Calculated properties

NiCuAl [Cmcm] by r²SCAN → V/N 11.7 Å3/atom
Ni2NbSn [Fm-3m] by r²SCAN → V/N 14.5 Å3/atom [experiment: volume 14.74 Å³/atom (diffraction)]
zirconium nickel germanide (Zr2NiGe) [P2_1/m] by r²SCAN → V/N 17.9 Å3/atom
Sr2ZnInSn2 [P63/mmc] by r²SCAN → V/N 31.0 Å3/atom
Ba-Au compound Ba2Au17 [R-3m] by r²SCAN → V/N 20.4 Å3/atom
ScTi3N4 [C2/m] by r²SCAN → V/N 9.9 Å3/atom
strontium iridium silicide (SrIr2Si2) [I4/mmm], nonmagnetic calculation by r²SCAN → V/N 17.9 Å3/atom
defect chalcopyrite CdIn2Te4 [I-4] by HSEsol → V/N 34.6 Å3/atom [experiment: volume 34.10 Å³/atom (diffraction)]
vanadium oxide (V5O12) [P2_1/c] by r2SCAN+U → V/N 14.7 Å3/atom
B4COCl6 [R3m] by rev-vdW-DF2 → V/N 21.3 Å3/atom [experiment: volume 22.69 Å³/atom (292 K, diffraction)]
sodium actinium sulfide (NaAcS2) [R-3m] by r2SCAN+rVV10 → V/N 26.9 Å3/atom
PbMg2Cl6 [P-31m] by r²SCAN → V/N 25.2 Å3/atom
samarium chromium sulfide (SmCrS3) [Pnma] by r²SCAN → V/N 18.7 Å3/atom
Al2SiO4F2 [Pnma] by r²SCAN → V/N 9.5 Å3/atom [experiment: volume 9.60 Å³/atom (diffraction)]
Ag3SbS4 [I-42m] by HSE06 → V/N 24.6 Å3/atom
V-Ni-Ga compound V6NiGa [Pm-3] by r²SCAN → V/N 13.0 Å3/atom
cubic double perovskite Ba2MgWO6 by r²SCAN → V/N 13.3 Å3/atom [experiment: volume 13.32 Å³/atom (diffraction)]
chromium nickel antimonide (CrNi3Sb4) [P-3m1] by r²SCAN → V/N 18.1 Å3/atom
LaCr2Si2C [P4/mmm] by PBEsol → V/N 14.1 Å3/atom
Ta3Co3C [Fd-3m] by r²SCAN → V/N 12.9 Å3/atom
praseodymium yttrium oxide (PrYO3) [Pnma] by r2SCAN+U → V/N 15.1 Å3/atom
chalcopyrite ZnGeSb2 [I-42d] by HSE06+D3 → V/N 27.3 Å3/atom
barium calcium iodide (Ba2CaI6) [P2_1/c] by r2SCAN+rVV10 → V/N 41.9 Å3/atom
LiSi2O4(OH) [C2/m] by r²SCAN → V/N 11.4 Å3/atom
lead titanium oxide (PbTi2O6) [C2/m] by r2SCAN+U → V/N 12.1 Å3/atom
Mn-Fe compound MnFe7 [I4/mmm] by r²SCAN → V/N 12.2 Å3/atom
rubidium lithium chloride (RbLiCl2) [Cmcm] by r2SCAN+rVV10 → V/N 26.0 Å3/atom
BaY2ZnO5 [Pnma] by r²SCAN → V/N 13.8 Å3/atom [experiment: volume 13.81 Å³/atom (diffraction)]
Ba3Sr4O7 [C2/m] by HSE06 → V/N 18.8 Å3/atom
Li2InO2F [Pmmn] by r²SCAN → V/N 10.2 Å3/atom
Al2SiTe [C2/m], nonmagnetic calculation by r²SCAN → V/N 26.5 Å3/atom
calcium vanadium oxide (Ca2V3O8) [C2/m] by r2SCAN+U → V/N 12.0 Å3/atom